Calculated properties

BiSbSe3(100) (Pnma), 17.4 Å thick layer / PBE / mean nearest-neighbour (NN) spacing 2.720 Å / separation of the closest pair of atoms 2.588 Å
SbBr3 (C2/m), sheet, 2 layers / HSE06 / theoretical energy gap 3.1 eV
quartz-type beryllium fluoride (P3121), substitutional Ga on the Be site, substituted fraction x = 1/9 / LDA (remark: doubtful: it includes the strain energy of another functional's geometry) / energy of substitution 4.8 eV
titanium tin sulfide TiSnS4 (P3m1) / r²SCAN+rVV10 / theoretical largest E_g near the Fermi energy 0.566 eV / theoretical E_gap (HOMO-LUMO) 0.566 eV
gallium aluminum nitride GaAlN2 (P4/mmm), (110) surface plane, 10.4 Å thick layer / PBE / theoretical minimum direct energy gap 1.478 eV
Co4GeSi3 (R3), neutral vacancy on the Co sublattice (next to 6 Co, 2 Ge and 5 Si), 32-atom cell, chemical potentials of the pure elements / WC (remark: doubtful: it includes the strain energy of another functional's geometry) / energy of formation 1.1 eV
Ge3Si3N8 (P-6), neutral vacancy on the Ge sublattice, 42-atom cell, chemical potentials of the pure elements / PBEsol (remark: doubtful) / energy of formation 9.4 eV
NbTaC2 (P4/mmm), (110) surface, 6.7 Å film / PBE / surface energy 1.5 J/m^2
Li (Fm-3m) / PBEsol / atomic volume 20 Å3/atom [measured: volume = 21.35 Å³/atom (diffraction)]
NaMo3Se3 (P63/m) / PBEsol / formation energy -0.7 eV per atom
1T-PtSSe, two-dimensional crystal, number of layers: 2 / r2SCAN (remark: doubtful) / ionisation energy 5.9 eV
Ag2AlInTe4 (C2) / PBE / theoretical energy gap 0.5 eV
zinc tin aluminum oxide ZnSnAl4O8 (C2/m), substitutional N on the O site (next to 3 Al), x_N = 6.25% / PBE / theoretical largest E_g near the Fermi energy 1.136 eV / theoretical E_gap (HOMO-LUMO) 0.000 eV
In2CO(11-20) (R3m), 9.2 Å thick layer / PBEsol / near-Fermi-level density of states (DOS, window half-width ≈ 0.2 eV) 0.221 states/eV per atom
lutetium cobalt ruthenium boride Lu2Co3Ru3B4 (Cmmm) / PBEsol / formation energy -0.5 eV per atom
tetragonal LaC2 (I4/mmm), (001) surface, 9.8 Å film / r²SCAN+D3(BJ) / near-Fermi-level density of states (DOS, window half-width ≈ 0.2 eV) 0.387 states/eV per atom